Simulation summary

r2SCAN+rVV10 run on coloradoite (mercuric telluride) finished: incompressibility = 43 GPa [experiment: bulk modulus 42.3 GPa]
HSE06, of the electrons alone, at long wavelengths run on K₂NaInP₂ (Ibam) finished: birefringence magnitude = 0.366, optical index n = 2.400
r2SCAN+U run on GaCrO₃ (C2/c), (201) surface plane finished: γ_surf = 1.5 J/m²
r2SCAN meta-GGA run on Zr₃P (P4₂/n) finished: magnetic moment = 0.0 Bohr magnetons per atom
r2SCAN meta-GGA run on rhombohedral Th₂Fe₇ finished: volumetric mass density = 9.87 g cm⁻³, ΔE vs. competing phases = 37 meV atom⁻¹, energy of cohesion = 4.91 eV/atom, DOS at the Fermi level = 0.76 per eV per atom
r2SCAN meta-GGA run on Ti₅Ru (P4/mmm) finished: volume = 16 Å³ per atom
r2SCAN meta-GGA run on Na₂InAlS₄ (I4̄) finished: formation enthalpy = -1.3 eV/atom
r2SCAN+U run on Cu₃ZnV₄O₁₄ (P1) finished: formation enthalpy = -1.9 eV/atom
Boltzmann equation in r2SCAN, with Cd's mass set to 65.4 run on Cu₂CdSiSeS₃ (Cm), temperature: 300, mass of: Cd, mass: 65.4 finished: directionally averaged κ_L at 300 K from the r2SCAN phonon BTE with one element's mass altered = 3.98 W/(m K), r2SCAN Boltzmann-transport lattice thermal conductivity κ_l along the best-conducting direction at 300 K after mass substitution on one element = 4.54 W/(m K), lattice thermal conductivity along the least conductive direction at 300 K (BTE, r2SCAN, one element's atomic mass modified) = 3.27 W/(m K), κ_lat anisotropy ratio (max/min) at 300 K from the r2SCAN phonon BTE with mass substitution on a single element = 1.39, direction-averaged κ_L at 300 K without isotope scattering (r2SCAN phonon BTE, modified atomic mass for one element) = 4.01 W/(m K), r²SCAN BTE mode-averaged phonon linewidth normalized by frequency at 300 K with mass substitution on one element = 3.25 %
r2SCAN meta-GGA run on Ag₂CdSiTeS₃ (Cm) finished: volumetric mass density = 4.98 g cm⁻³, ΔE vs. competing phases = 72 meV atom⁻¹, energy of cohesion = 3.28 eV/atom
r2SCAN meta-GGA run on PrNiP (P63/mmc) (remark: 4f moments left out) finished: magnetic moment = 0.0 Bohr magnetons per atom
a Pourbaix diagram (r2SCAN, with tabulated energies of ions and oxides) run on B2 cobalt monoaluminide (Pm3̄m), pH: 1 finished: Pourbaix decomposition energy at pH 1 and 1.23 V = 5.53 eV/atom, fraction of atoms, not counting oxygen and hydrogen, that pass into solution or the gas phase at pH 1 and a potential of 1.23 V = 100 %, PBR based on oxygen-containing solid products (pH 1, 1.23 V) = 0.0
r2SCAN meta-GGA run on Ba₆ZrO₈ (Fm3̄m) finished: lattice thermal conductivity κ_a at 300 K from r2SCAN BTE calculations = 1.80 W/(m K), phonon thermal conductivity along b at 300 K from r²SCAN Boltzmann transport calculations = 1.80 W/(m K), κ_L,c(300 K) from DFT (r2SCAN) + phonon BTE = 1.80 W/(m K), phonon mean free path at 50% cumulative lattice thermal conductivity at 300 K (BTE, r2SCAN) = 9.1 nm, direction-averaged phonon thermal conductivity of the isotopically pure crystal at 300 K from the Boltzmann transport equation with r2SCAN = 1.81 W/(m K), 4-phonon to total scattering rate ratio for heat-carrying modes (phonon BTE, r2SCAN, 300 K) = 12.6 %
r2SCAN+rVV10 run on In₃GaTe₄ (I4̄2m) finished: formation enthalpy = -0.4 eV/atom
r2SCAN meta-GGA run on lithium magnesium germanate (Pmn2₁) finished: shear modulus G = 47 GPa, Young's modulus of elasticity = 120 GPa
r2SCAN meta-GGA run on Ti2MoPb (P4/mmm) finished: volumetric mass density = 9.28 g cm⁻³, ΔE vs. competing phases = -11 meV atom⁻¹, energy of cohesion = 4.61 eV/atom, DOS at the Fermi level = 0.61 per eV per atom